When Pd6Pt19Cu7 in R32 is calculated with DFT-r2SCAN, the calculated VBM–CBM gap is 0.00 eV. When the (001) surface of KAl6O2N5 in P-4m2 is calculated with r2SCAN+rVV10 (remark: may be polar), the surface energy γ is 2.59 J/m2. When LaAlGeTe in P-3m1 is calculated with r2SCAN+rVV10, the magnetic moment per atom is 0.00 Bohr magnetons per atom. We ran r2SCAN+U+rVV10 on Cu(NO3)2 in Pbca and found that its volume is 11.2 Å^3/atom. Measurements on Cu(NO3)2 (Pmn21) find a volume of 12.92 Å³/atom (diffraction).